Simulation summary

MgZnSe2 (P3m1)
functional: HSE06 hybrid DFT
calculated energy gap: 2.65 eV

CoPdNi2 (Pmm2), (010) in-plane biaxial strain of -1.2%
functional: EAM (force field)
elastic strain energy: 3.485 meV per atom
mean in-plane stress (negative in compression): -3.968 GPa

ZrMoN2 (P-3m1), (11-20) in-plane biaxial strain of +0.5%
functional: GGA-PBE
density of states within about 0.2 eV of the Fermi energy: 0.321 states/eV per atom
elastic strain energy: 0.975 meV per atom
mean in-plane stress (negative in compression): 2.947 GPa

orthorhombic silicon(IV) selenide (Ibam), (001) in-plane biaxial strain of -0.75%
functional: rev-vdW-DF2
softest optical mode frequency at q = 0 (negative if unstable): 57.43 cm-1

ordered Mg0.25Zn0.75O (Pmm2), (001) in-plane biaxial strain of -3%
functional: rigid-ion Morse (force field)
softest optical mode frequency at q = 0 (negative if unstable): 77.27 cm-1

rock-salt sodium fluoride (Fm-3m), uniaxial [110] strain of +2%
functional: GGA-PBE
softest optical mode frequency at q = 0 (negative if unstable): 210.2 cm-1

Ti3NiSi4 (Pm), (100) in-plane biaxial strain of -4.5%, no out-of-plane cell relaxation
functional: MACE-MPA-0 (machine-learned potential)
elastic strain energy: 64.22 meV per atom
mean in-plane stress (negative in compression): -18.21 GPa

B1 barium monotelluride
functional: PBE+D3(BJ)
volume per atom: 42.5 Å3/atom
lab value: volume 42.62 Å³/atom (diffraction)

Al3As2Sb (C222)
functional: revTPSS
conduction-band effective mass: 0.16 mₑ

FeCo3Si4 (R3)
functional: GGA-PBE
density of states within about 0.2 eV of the Fermi energy: 0.663 states/eV per atom
spin polarisation in the vicinity of the Fermi level: -36.58 %
largest atomic spin magnetic moment: 0.285 Bohr magnetons

quartz (silicon dioxide) (P3221), (0001) in-plane biaxial strain of -0.5%
functional: GGA-PBEsol
remark: doubtful
direction-averaged hole mass mh (harmonic mean): 3.276 mₑ

SrMgTi2O6 (P4mm)
functional: GGA-PBE
remark: doubtful
conduction-band effective mass: 0.73 mₑ

GeSiO4 (P2), -1.5% uniaxial strain along [001]
functional: PET-OMAD-S (machine-learned potential)
elastic strain energy: 0.493 meV per atom
applied uniaxial stress (σ > 0 for tension): -0.830 GPa

cubic gallium(III) phosphide
functional: GGA-PBE
remark: without LO-TO splitting
highest Γ-point phonon frequency: 345 cm-1
lab value: highest zone-centre phonon 367 cm⁻¹ (zinc blende, Raman spectroscopy)

AuSn (P3m1)
functional: DFT-LDA
density of states within about 0.4 eV of the Fermi energy: 0.409 states/eV per atom

ZnIn2SnO6 (P-6m2)
functional: GGA-PBE
volume per atom: 13.2 Å3/atom

SnSi3 (P3m1), on the lattice of GeSi3
functional: DFT-LDA
density of states within about 0.2 eV of the Fermi energy: 0.114 states/eV per atom

BaLa2Cu2O6 (I4/mmm), in the SrLa2Cu2O6 lattice
functional: PBE+D3
density of states within about 0.4 eV of the Fermi energy: 0.194 states/eV per atom

W3Mo5N8 (P-3m1), -2% biaxial strain in the (0001) plane
functional: r2SCAN meta-GGA
lattice strain perpendicular to the (0001) planes: 1.120 %

TiMoTe4 (P-6m2), uniaxial [1-100] strain of +2%
functional: DFT-LDA
density of states within about 0.2 eV of the Fermi energy: 0.361 states/eV per atom

rhombohedral lanthanum orthoferrite (R-3c), alternating spin-up and spin-down (0001) planes
functional: GGA-PBE
remark: doubtful: the result may have an error that comes from the set-up or the analysis
a: 5.596 Å
lattice parameter c: 13.78 Å

PtNi6CuAl8 (Pmmm)
functional: DFT-LDA
volume per atom: 11.9 Å3/atom

RuNiAl2 (P4/mmm), +1.6% biaxial strain in the (001) plane
functional: MACE-MPA-0 (machine-learned potential)
volume per atom: 13.2 Å3/atom

IrMn (P4/mmm), (001) in-plane biaxial strain of +1.2%
functional: GGA-PBEsol
magnetic moment per atom: 0.00 Bohr magnetons per atom

α-magnesium sulphate, uniaxial strain ∥ [010]: -2.25%, transverse dimensions constant
functional: r2SCAN meta-GGA
direction-averaged hole mass mh (harmonic mean): 2.034 mₑ
elastic strain energy: 3.110 meV per atom
applied uniaxial stress (σ > 0 for tension): -3.396 GPa

KBaSnNbO6 (F-43m)
functional: GGA-PBEsol
softest optical mode frequency at q = 0 (negative if unstable): 118.4 cm-1
mean clamped-ion dielectric constant: 4.865
static refractive index n(0) averaged over directions: 2.206
birefringence Δn (ne − no): 0.000

ordered Ta0.5Nb0.5N (P-6)
functional: GGA-PBE
volume per atom: 11.6 Å3/atom

Si2GeC (P63mc), +4.5% biaxial strain in the (0001) plane, other dimensions held
functional: r2SCAN+SOC
remark: doubtful: it includes the strain energy of another functional's geometry
elastic strain energy: 59.65 meV per atom

Zr2SnPtSe8, 2D sheet
functional: DFT-LDA
ionization potential: 5.61 eV

In2NSb (P3m1)
functional: GGA-PBEsol
E_f: 0.28 eV atom⁻¹

GaAl2As3 (P3m1), -1.6% uniaxial strain along [1-100]
functional: GFN1-xTB (tight binding)
elastic strain energy: 1.417 meV per atom
applied uniaxial stress (σ > 0 for tension): -1.250 GPa

Pt3Mg3ZnSn (Pmm2)
functional: DFT-LDA
density of states within about 0.2 eV of the Fermi energy: 0.361 states/eV per atom